Formula; Symmetry; System; Functional; Remark; Atomic volume [A^3/atom]; measured
sarcopside-type Ni3P2O8; P21/c; under 3 GPa pressure; PBEsol; -; 10.1; Ni3P2O8 (P21/c) at ambient pressure: volume = 10.65 Å³/atom (diffraction)
monoclinic In3Ga5Sb8; Pm; under uniaxial strain of -0.5% in the [001] direction; PET-OMAD-S (machine-learned potential); -; 30.7; -
tetragonal Ta3SbO10; P4mm; under 3 GPa pressure; PBEsol; -; 18.3; -
trigonal PbZnS2; P3m1; -; PET-MAD-S 1.6 (machine-learned potential); doubtful: it relaxed to a cell whose proportions differ from the given one's by over 8%; 24.5; -
Hf2VPtSi4; Pm; +1% uniaxial strain along [100]; r2SCAN; -; 16.0; -
WMoN2; Cc; -; MACE-MPA-0 (machine-learned potential); doubtful; 9.9; -
tetragonal aluminum tantalate; P-4m2; -; PBE; -; 10.1; AlTaO4 (C2/m): volume = 11.73 Å³/atom (diffraction)
triclinic Tl2SnSe3; P-1; -; PBEsol; -; 29.1; Tl2SnSe3 (Pnma): volume = 29.10 Å³/atom (diffraction)
monoclinic PtHgO2; P21/c; -; PBEsol; -; 14.9; -
WO3; P4/nmm; -; PBE; -; 14.3; volume = 13.83 Å³/atom (diffraction)
tetragonal Sr2TiZrO6; P4/mmm; -; SevenNet-0 (machine-learned potential); -; 13.6; -
Ta2WFeB3; Cmcm; -; PBE; -; 10.9; -
tetragonal Mg4ZnO5; I4/m; -; revPBE; -; 10.1; -
L11 NiCu; R-3m; -; PBEsol; -; 10.8; -
monoclinic Zr8C3N5; Cm; -; r2SCAN+rVV10; -; 12.4; -
ScInN2; C2/m; -0.75% biaxial strain in the (001) plane; PET-MAD-S 1.6 (machine-learned potential); -; 11.8; -